Computed values

With rVV10, we obtain for Ti₂ZrRuO₈ (Immm) a density of states within about 0.4 eV of the Fermi level of 0.281 states/eV per atom, a spin polarisation near the Fermi level of -71.18 % and a largest spin moment on one atom of 1.369 μB.

With PBEsol, we obtain for hcp lanthanum (101̄0) (P6₃/mmc) (6.3 Å film) a surface energy of 0.8 J/m².

Calculations on AlBP₂ (P4̄m2) with LDA yield a volume of 15 Å³ per atom.

Calculations on Hg₂As₃I (001) (C2/c) (12.5 Å film) with PBE yield a work function of 4.4 eV.

Calculations on the (110) surface of zinc-blende CuCl (F-43m) (7.5 Å film) with r²SCAN yield an electron affinity of 3.5 eV.

With r²SCAN, we obtain for Al incorporated on the Sn sublattice (site 1 of 2) in a sheet of CdSn₃O₄ (16.7% Al) (remark: doubtful: the average over energy may be far from the value at the Fermi level itself, and can even change the other way) a density of states within about 0.4 eV of the Fermi level of 0.175 states/eV per atom.

With PBEsol, we obtain for the (101) surface of RuNiSi4 (P4/mmm) (9.5 Å film) a surface energy of 1.4 J/m².

With HSE06, we obtain for the (11-20) surface of TiSiC2 (P63mc) (8.0 Å film) a theoretical band gap of 1.7 eV.

With revPBE, we obtain for InGaCdO₄ (Cm) a theoretical band gap of 0.9 eV.

Calculations on WTiSi₂ (P6̄m2) with PET-OMAD-S (machine-learned potential) yield an elastic constant C44 of 169.5 GPa, a Poisson's ratio (Hill average) of 0.318, a longitudinal speed of sound in a polycrystal of 5.762 km/s, a transverse speed of sound in a polycrystal of 2.979 km/s and an elastic Debye temperature of 406.1 K.

Calculations on a two-dimensional (2D) nanosheet of Bi₂TeSSe with r2SCAN+D3(BJ) (remark: doubtful) yield an electron affinity of 4.9 eV.

Calculations on the (101̄0) face of zincite (zinc oxide) (14.0 Å film) with PBEsol yield an ionization potential of 5.8 eV. Measurements on it find an ionisation energy of 7.82 eV ((10-10) face).